Calculations on PtRhNiAl₃ (space group P4mm) (+2.4% [110] uniaxial strain) with DFT-r2SCAN yield a lattice constant a of 2.984 Å, a lattice constant c of 8.910 Å, a density of 9.158 g/cm³, a mean distance to the nearest neighbour of 2.539 Å, a shortest distance from Pt to its first shell of neighbours of 2.626 Å and a longest distance from Pt to its first shell of neighbours of 3.058 Å. With DFT-HSE06, we obtain for B₂PAs (space group R3m) (under biaxial strain of -2.4% in the (101̄0) plane) a theoretical smallest direct gap of 3.543 eV and a hole mass (harmonic mean over directions) of 0.248 m_e. Calculations on TiRu₂Ni (space group P4/mmm) with MACE-MPA-0 (machine-learned potential) yield a bulk modulus of 199 GPa. With DFT-HSE06, we obtain for FrMnP (space group P4/nmm) a largest spin moment on one atom of 3.863 μB. Calculations on Mo₇Co₆ (space group R3̄m) with GAM yield a volume of 13.1 Å³/atom. With AM05, we obtain for K₂TiBr₄I₂ (space group C2/m) (remark: doubtful: it includes the strain energy of another functional's geometry) a formation energy of -1.37 eV/atom. With DFT-HSE06, we obtain for Mg3Al2S6 (space group R3) a bulk modulus of 43 GPa. With DFT-HSE06, we obtain for Mn₃Sn (space group Fm3̄m) (-4.5% [001] uniaxial strain) (remark: not the ground state; doubtful) a volume of 18.2 Å³/atom. In the lab, unstrained Mn3Sn (P63/mmc) shows a volume of 15.77 Å³/atom (diffraction). Calculations on Al (+2.25% shear deformation between [001] and [110]) with EAM (force field) yield an energy relative to the unstrained cell of 0.831 meV/atom and a shear stress of 0.713 GPa. With DFT-HSE06, we obtain for TiCrP₈ (space group C2) (remark: doubtful: it includes the strain energy of another functional's geometry) a formation energy of -0.35 eV/atom. With r2SCAN+D3(BJ), we obtain for HfZr₂S₅Te (space group P1) (under biaxial strain of +2% in the (001) plane) (remark: doubtful) an electron effective mass of 0.76 m_e. With HSE06+D3(BJ), we obtain for C5H4N2O3Se2 (space group P-1) a volume of 11.7 Å³/atom. With vdW-DF-C09, we obtain for IrSn2 (space group Fm-3m) a bulk modulus of 131 GPa. With HISS, we obtain for LaPt (space group P6₃/mmc) a theoretical band gap of 0.00 eV. Measurements on LaPt (Cmcm) find a band gap of 0 eV (a metal, no gap). With AM05, we obtain for Co₃AgAl₄ (space group P4/mmm) (under 3 GPa pressure) a density of states within about 0.2 eV of the Fermi level of 0.489 states/eV per atom. Calculations on Nb₂WReS₈ (space group Pmm2) (0% unlike-species pairs, Pmm2 ordering) with r2SCAN+rVV10 yield a volume of 18.6 Å³/atom. With OFR2, we obtain for CoPd3 (space group R-3m) (at 5 GPa) a density of states within about 0.2 eV of the Fermi level of 0.981 states/eV per atom, a mean Fermi velocity of 3.786 10⁵ m/s, a spin polarisation near the Fermi level of -45.47 % and a largest spin moment on one atom of 2.039 μB. Measurements on CoPd3 (phase not stated) at ambient pressure find an ordered moment of 2 μB (for Co, neutron diffraction). Calculations on Zn2LaBiO6 (space group R-3) (+1.8% shear strain between [11-20] and [1-100]) with DFT-PBEsol yield an energy relative to the unstrained cell of 0.808 meV/atom and a shear stress of 1.019 GPa. With DFT (LDA), we obtain for VTe₂ (space group R3m) (under 0.5 GPa pressure) a density of states within about 0.2 eV of the Fermi level of 0.639 states/eV per atom, a mean Fermi velocity of 2.228 10⁵ m/s, a spin polarisation near the Fermi level of -33.73 % and a largest spin moment on one atom of 0.723 μB. Calculations on KScBi₂O₆ (space group R3) with DFT-r2SCAN (remark: without LO-TO splitting) yield a highest zone-center phonon of 579 cm-1. With DFT-r2SCAN, we obtain for FeCoPd₆ (space group P4/mmm) (under biaxial strain of -1.5% in the (001) plane) a density of states within about 0.2 eV of the Fermi level of 0.694 states/eV per atom, a spin polarisation near the Fermi level of -50.07 %, a largest spin moment on one atom of 3.579 μB, an orbital moment of the most magnetic element of 0.052 μB, an energy relative to the unstrained cell of 4.302 meV/atom and a mean in-plane stress, positive in tension of -3.229 GPa. Calculations on Co₄Fe₃Ni (space group P4̄m2) (under 12 GPa pressure) with DFT-r2SCAN yield a density of states within about 0.2 eV of the Fermi level of 0.540 states/eV per atom, a spin polarisation near the Fermi level of -46.96 %, a largest spin moment on one atom of 2.925 μB and an orbital moment of the most magnetic element of 0.050 μB. With PBEsol+DMFT, we obtain for Rb₂FeSe₂ (space group Ibam) a largest lasting moment of a d shell in the paramagnet of 3.791 μB and a largest instantaneous moment of a d shell of 3.822 μB. Calculations on CsIrS₂ (space group P6₃/mmc) with LDA (VWN) yield a theoretical smallest direct gap of 1.186 eV. Calculations on Zr₂TiV₆Mn₃ (space group Immm) with BLYP yield a density of states within about 0.4 eV of the Fermi level of 1.075 states/eV per atom. Calculations on Y₄Ti₃O₁₂ (space group R3̄) (at the lattice parameters of La₄Ti₃O₁₂) with LAK yield a theoretical smallest direct gap of 3.195 eV. Calculations on LuS2 (space group C2/m) with revM11 yield a theoretical band gap of 8.04 eV. Calculations on MgCd₂Hg₂Te₅ (space group I4̄m2) (-2% [001] uniaxial strain) with r2SCANh yield a theoretical smallest direct gap of 1.032 eV. With SevenNet-0 (machine-learned potential), we obtain for CuNbO₃ (space group C2/m) (+4.5% [100] uniaxial strain) an energy relative to the unstrained cell of 4.666 meV/atom and a uniaxial stress, positive in tension of 2.396 GPa. With DSH, we obtain for C₂H₃AgClN (space group P2₁/m) (under 3 GPa pressure) a theoretical smallest direct gap of 5.815 eV. Calculations on MgAg₂GeTe₄ (space group P1) with GW (G₀W₀@r2SCAN) yield a theoretical band gap of 0.76 eV. Calculations on SrRuTeO₆ (space group P3̄1c) with SCAN0 yield a magnetic moment of 0.22 μB/atom.